crystal & space group & case & method & result & lab value \\
\hline
Ca$_2$Ge & #225 & - & r2SCAN+rVV10 & volume 30.3 Å³/atom & Ca2Ge (P63mc): volume = 31.39 Å³/atom (diffraction) \\
t-LaVO$_4$ & - & (100) surface plane & band alignment in G0W0 (on r2SCAN's bands) & ionisation energy by G0W0 8.62 eV; electron affinity by G0W0 at the most stable face 3.41 eV & - \\
CrGe & #198 & - & r2SCAN & net magnetic moment 0.00 μB/atom & - \\
MgCdS2 & P-4m2 & neutral Cd vacancy, Cd-rich & r2SCAN+rVV10 & formation energy 4.73 eV & - \\
PtSnSb & #10 & neutral vacant antimony site (VSb), at the Sb-rich extreme & r2SCAN & formation energy 2.76 eV & - \\
Hg$_8$Cd$_7$NbTe$_8$S$_8$ & #1 & - & r2SCAN+rVV10 & density 6.54 g/cm³; energy above competing phases 177 meV/atom; cohesive energy 2.42 eV/atom; states at Fermi level 0.12 per eV per atom & - \\
antipovite (Cu$_5$O$_2$(PO$_4$)$_2$) & - & (101) surface plane & r2SCAN+U+rVV10 & surface energy 0.99 J/m2 & - \\
alpha-Zr & - & - & PBEsol & mean surface energy of the equilibrium shape 1.812 J/m²; share of the equilibrium shape on its main form of face 43 %; flatness of the equilibrium shape 1; elongation of the equilibrium shape 1.05; sphericity of the equilibrium shape 0.98; formation energy of a 5 nm particle 0.312 eV per atom & mean surface energy = 1.9 J/m² (α (hcp)) \\
Gd$_2$Tl$_3$Sn$_3$ & #47 & (001) surface plane & r2SCAN & adsorption energy of whole H2 in r2SCAN -0.19 eV & - \\
Bi7O5F11 & C2 & - & HSE06 & calculated least direct gap 5.31 eV & band gap = 4.05 eV (UV-vis diffuse reflectance) \\
Sr$_3$In$_2$P$_4$ & #58 & - & HSE06 with spin-orbit coupling & excess of the least direct gap over the band gap by HSE06 with spin-orbit coupling 0.00 eV; narrowing of HSE06's band gap by spin-orbit coupling 0.01 eV & - \\
FeNi2B & Pnma & - & r2SCAN & shear modulus 80 GPa; Young's modulus 214 GPa & - \\